Computed values

Formula, Space group, Case, Method, Remark, Formation energy per atom [eV/atom], measured
Y6GaAs2, P-62m, -, optB88-vdW, doubtful: it includes the strain energy of another functional's geometry, -0.80, -
Cu2MoCl6, R-3, -, LDA, doubtful: it includes the strain energy of another functional's geometry, -0.86, -
Ti3VO6, R3, -, r²SCAN, -, -3.11, -
Y6In2NO, Fm-3m, -, PBEsol, -, -1.34, -
Mg2IrZn2, C2/c, -, r2SCAN+D3(BJ), -, -0.30, -
HgZn2S2Se, R3m, -, r²SCAN, -, -0.66, -
Ag8SbAs2, C2/m, -, LDA, doubtful: it includes the strain energy of another functional's geometry, 0.17, -
CoPd2Al3, P4/mmm, -, PBEsol, -, -0.78, -
CoPtSe4, C2/m, "sheet, 1 layer", SevenNet-l3i5 (machine-learned potential), doubtful: it includes the strain energy of another functional's geometry, -0.28, -
MgSc2Hf, P4/mmm, -, SevenNet-0 (machine-learned potential), -, 0.00, -
LaFeAl4, Pmma, -, PBEsol, -, -0.44, -
V7Si, I4/mmm, -, MACE-MPA-0 (machine-learned potential), -, -0.19, -
Ge2SeTe, Pmc2_1, "2D sheet, 1L", MS1, doubtful: it includes the strain energy of another functional's geometry, -0.03, -
SrZnC2O6, R-3, -, r²SCAN, -, -2.02, -
Pb2Bi2S5, P-3m1, "2D sheet, 1L", rev-vdW-DF2, -, -0.53, -
NbMoS3Se, Pm, "sheet, 1 layer", HSE06+D3(BJ), doubtful: it includes the strain energy of another functional's geometry, -0.90, -
TaRh2, Cmmm, -, PBEsol, -, -0.61, -
Ti4SnBiN2, P-6m2, -, HSE06, doubtful: it includes the strain energy of another functional's geometry, -1.02, -
CuZnBi, Cmcm, "2D sheet, 1L", HSE06+D3(BJ), doubtful: it includes the strain energy of another functional's geometry, 0.14, -
Mg5STeSe3, Cm, -, HSE06, -, -1.35, -
BaRhSbO6, P312, -, r2SCAN+rVV10, doubtful: it includes the strain energy of another functional's geometry, -1.76, -
Sc3Rh2, P-3m1, -, r²SCAN, -, -0.82, -
MgCd2HgSe4, I-42m, -, r²SCAN, -, -0.81, -
Ca3Sn, P6_3/m, -, PBEsol, -, -0.50, -
ilmenite-type ZnGeO3, R-3, -, HSE06, -, -1.64, -
CoPt, P4/nmm, -, HSE06, doubtful: it includes the strain energy of another functional's geometry, -0.19, CoPt (P4/mmm): formation enthalpy = -25 kJ/mol (thermochemical compilation)
KScSe2, P-3m1, -, HSE06, -, -1.81, -
Ge2Si5, C2/m, -, HSE06, -, 0.01, -
Mg2Y2Rh4Sn3Si, Cm, -, PET-OMat-S (machine-learned potential), -, -0.72, -
SrSnS2, Cm, -, MACE-MPA-0 (machine-learned potential), -, -1.29, -
Co6Mg3AlSi2, Immm, -, MS0, -, -0.29, -
Mg4In2AsPN8, Pm, -, vdW-DF-cx, -, -0.76, -